Simulation summary

When Nd4InSbS9 (P43212) is calculated with revPBE+D3, the average volume per atom is 23.1 Å³ per atom. When it is measured, the volume is 23.53 Å³/atom (293 K, diffraction).
We ran HSE06, corrected for spin-orbit coupling on indium(III) telluride (Imm2, no. 44) and found that its enthalpy of formation is -0.43 eV atom⁻¹. As measured, In2Te3 (ZnS type, F-43m) has a formation enthalpy of -199 kJ/mol (298 K).
When IrHo (Pm-3m, no. 221) is calculated with RPBE, the enthalpy of formation is -0.82 eV atom⁻¹. When IrHo (Pm-3m) is measured, the formation enthalpy is -161 kJ/mol (298 K, high temperature calorimetry).
When TaPbSe2 (P-6m2, no. 187) is calculated with vdW-DF3-opt2, the total magnetic moment per atom is 0.00 μ_B/atom.
When Co2MnSn (Fm-3m) is calculated with DFT-PBE, the enthalpy of formation is -0.09 eV atom⁻¹. Measurements on it find a formation enthalpy of -62.41 kJ/mol (powder, 298 K, high-temperature direct synthesis calorimetry).
We ran r2SCAN-L on α-MoSi2 (I4/mmm) and found that its enthalpy of formation is -0.35 eV atom⁻¹. Experimentally, MoSi2 (I4/mmm) has a formation enthalpy of -131 kJ/mol (298 K, thermochemical tables).
When calcite-type manganese carbonate is calculated with BEEF-vdW, the elastic constant C33 is 108 GPa, the elastic constant C44 is 33.6 GPa and the elastic constant C66 is 52.7 GPa. Experimentally, it has a C33 of 133 GPa (Brillouin scattering), a C44 of 44.5 GPa (Brillouin scattering) and a C66 of 66 GPa (Brillouin scattering).
We ran r2SCAN+rVV10 on rock-salt calcium selenide (Fm-3m, no. 225) (remark: without LO-TO splitting) and found that its top zone-centre optical mode is 186 cm⁻¹. Experimentally, it has a highest zone-centre phonon of 168 cm⁻¹ (single crystal, infrared reflection).
When chalcopyrite silver indium sulfide (I-42d, no. 122) (using the r²SCAN-relaxed structure) is calculated with HISS, the calculated direct band gap is 1.94 eV. Measurements on it find a band gap of 1.9 eV (chalcopyrite, direct, at unspecified low temperature, electroreflectance).
When zircon erbium orthovanadate is calculated with AM05, the average volume per atom is 12.9 Å³ per atom. Experimentally, ErVO4 (I41/amd) has a volume of 13.17 Å³/atom (diffraction).
When Al4W (Cm, no. 8) is calculated with r2SCAN0, the total magnetic moment per atom is 0.04 μ_B/atom.
We ran revPBE+D3 on demicheleite-(Cl) (BiSCl) (Pnma) and found that its enthalpy of formation is -0.79 eV atom⁻¹. As measured, it has a formation enthalpy of -208 kJ/mol (give or take 0.023, at 298 K, from decomposition pressures).
We ran PBE+U on inverse spinel CuFe2O4 (Imma) and found that its spin magnetic moment of Cu is 0.54 μB and its spin magnetic moment of Fe is 3.84 μB.
We ran HSE06+D3 on KOs2O6 (Fd-3m) and found that its spin magnetic moment of Os is 1.20 μB.
We ran DFT-PBE on Sn3ZnCs2Se8 (P212121, no. 19) (remark: it relaxed far from the starting structure) and found that its unit-cell parameter a is 7.944 angstrom, its b-axis lattice constant is 13.715 angstrom and its c lattice constant is 18.891 angstrom. Experimentally, Sn3ZnCs2Se8 (P212121) has a = 7.815, b = 12.653, c = 18.375 Å (293 K, diffraction, on the paper's own axes).
When rock-salt hafnium nitride is calculated with DFT-r2SCAN, the average volume per atom is 11.6 Å³ per atom. In experiments on HfN (Fm-3m), the volume is 11.53 Å³/atom (diffraction).
We ran optB86b-vdW on cubic barium titanate (Pm-3m, no. 221) and found that its elastic constant C33 is 308 GPa, its elastic constant C44 is 126 GPa and its elastic constant C66 is 126 GPa. As measured, it has a C44 of 108 GPa (cubic, single crystal, paraelectric phase).
We ran DFT-PBE on C15 Al2Sc (Fd-3m, no. 227) and found that its unit-cell parameter a is 7.585 angstrom. When it is measured, a = 7.58 Å (powder XRD).
When rock-salt TiC (Fm-3m) is calculated with DFT-HSE06, the elastic constant C33 is 556 GPa, the elastic constant C44 is 205 GPa and the elastic constant C66 is 205 GPa. Experimentally, TiC (Fm-3m) has a C44 of 175 GPa (cubic, single crystal, 298 K).
When lithium triniobate (P21/c, no. 14) is calculated with DFT-PBE (remark: of the electrons alone, at long wavelengths), the index of refraction (n) is 2.35 and the birefringence Δn is 0.123.
When kagome Sn2Fe3 is calculated with vdW-DF2, the spin magnetic moment of Fe is 2.23 μB. As measured, Sn2Fe3 (R-3m) has an ordered moment of 2.1 μB (single crystal, for Fe, 5 K, saturation magnetization per Fe).
We ran DFT-PBEsol on alpha′-V2NaO5 and found that its static dielectric constant is 12.3. Measurements on it find a static permittivity of 10.2 (single crystal, along a, far-infrared interference fringes at 1.2 THz).
We ran r2SCAN+D3 on trigonal cesium bismuth bromide and found that its average volume per atom is 38.4 Å³ per atom. In experiments on Cs3Bi2Br9 (P-3m1), the volume is 38.79 Å³/atom (diffraction).
When Na3Li(SO4)2·6H2O (R3c, no. 161) is calculated with rev-vdW-DF2, the bulk elastic modulus is 33 GPa.